crystal & symmetry & method & result & observed \\
\hline
Co4ZrSc2Ge4 & Immm, orthorhombic & r2SCAN & formation energy per atom -0.57 eV per atom & - \\
WZrSr2O6 & P-1, triclinic & HSE06 & magnitude of the largest W magnetic moment within atomic spheres 0.84 Bohr magnetons & - \\
KRbGeS3 & C2/m, monoclinic & r2SCAN+rVV10 & mh* (∥ b) 1.9 m_e; hole mass 11° off the ab-plane normal 3.3 m_e; hole mass 11° off the a-axis 10 m_e & - \\
Ti3Sc2Si4 & P2_1/c, monoclinic & r2SCAN & volume 16.4 Å³ per atom & - \\
PdRuLa3 & P-1, triclinic & r2SCAN & nearest-neighbour bond length d(La–Ru) 2.57 Å; dNN(Pd–Pd) 2.84 Å & - \\
TaCuS3 & Pnma, orthorhombic & HSE06 & theoretical minimum direct energy gap 1.19 eV; theoretical Eg (with SOC) 1.15 eV; theoretical SOC-corrected minimum direct gap 1.19 eV & band gap 1.24 eV (photoluminescence) \\
In6LaCa & P4/mmm, tetragonal & r2SCAN & theoretical bandgap energy 0.00 eV & - \\
Ga2Ti2O7 & P21/c & r2SCAN & me* 4.30 m_e & - \\
La2Se3O9 & P-1, triclinic & r2SCAN shifted to the HSE06 gap & refractive index n at 42° from [010] (λ = 589 nm) 1.82; index of refraction at 589 nm along a principal axis tilted 4° from a 1.88; n(589 nm) at 50° from c 1.96 & - \\
Co2LaSbN & Cmcm, orthorhombic & r2SCAN & 5s orbital population per Sb atom (occupied states) 1.5; mean energy of the filled antimony 5s states measured from the Fermi level -10.46 eV; 5p orbital population per Sb atom (occupied states) 3.6; mean energy of the filled antimony 5p states measured from the Fermi level -3.95 eV; 2p orbital population per N atom (occupied states) 4.1; mean energy of the filled nitrogen 2p states measured from the Fermi level -4.23 eV & - \\
(NH4)2SO3·H2O & P2_1/c, monoclinic & r2SCAN+rVV10 & 2p orbital population per N atom (occupied states) 4.3; centroid of the occupied N 2p PDOS (E_VBM = 0) -7.50 eV; 1s orbital population per H atom (occupied states) 0.4; centroid of the occupied H 1s PDOS (E_VBM = 0) -7.72 eV; 3p orbital population per S atom (occupied states) 2.1; centroid of the occupied S 3p PDOS (E_VBM = 0) -4.83 eV & - \\
V2AgAsO8 & P-3m1, trigonal & r2SCAN shifted to the HSE06 gap & no(589 nm) 2.04; refractive index along the c axis at 589 nm 2.14 & - \\